First-principles data

CaCo2Si2 (I4/mmm) | r2SCAN | lattice parameter a 3.866 Å | c-axis lattice parameter 9.881 Å | theoretical density 4.816 g cm⁻³ | mean nearest-neighbour distance 2.406 Å | smallest first-neighbour distance of cobalt 2.249 Å | longest Co bond length in the first coordination shell 2.249 Å [experiment: a = 3.916, c = 9.918 Å (X-ray diffraction)]
orthorhombic Ba2Mn2FeCoP4 (C222), at p = 6 GPa | PET-OMAD-S (machine-learned potential) (remark: without LO-TO splitting) | ω_max(Γ) 453 1/cm
orthorhombic Sc3InGaN5 (Imm2) | r2SCAN | ΔHf -1.3 eV per atom
rhombohedral LiMgSeI (R3m) | GW (G₀W₀@PBE) | calculated energy gap 4.7 eV
cubic HgPb3S4 (P-43m) | MS1 (remark: doubtful: the cell and its end members may not have kept one structure) | mixing energy relative to HgS and PbS in the F-43m structure 27.13 meV atom⁻¹
IrSn2 (Fm-3m) | WC | electronic density of states near the Fermi level (within about 0.2 eV) 0.446 states/eV per atom | average band velocity magnitude at EF 7.519 10⁵ m/s
monoclinic ZrTi3Si4 (Cm), +1% [100] uniaxial strain | HSE06 | atomic volume 15 Å3/atom
tetragonal CdNbAu2 (P4/mmm) | PBEsol | wavenumber of the lowest-lying optical phonon at the Brillouin zone centre (negative if imaginary) 74.92 1/cm